DFT results

PW91 run on LaMnZn2 in P4/mmm, #123, spins alternating (001) planes finished: density of states within about 0.4 eV of the Fermi level = 0.787 states/eV per atom, largest spin moment on one atom = 3.402 μB
HSE06 run on ZnGeN2 in R3m finished: calculated band gap = 0.30 eV; vs experimental value: ZnGeN2 (Pna21): band gap 3.42 eV (powder)
mBJ run on tin nitride in P31c, #159 finished: calculated smallest direct gap = 1.673 eV; vs experimental value: Sn3N4 (γ, spinel, Fd-3m): band gap 1.55 eV
MACE-MPA-0 (machine-learned potential) run on Ba2TiSnO6 in Fm-3m, #225 finished: volume = 13.8 Å³ per atom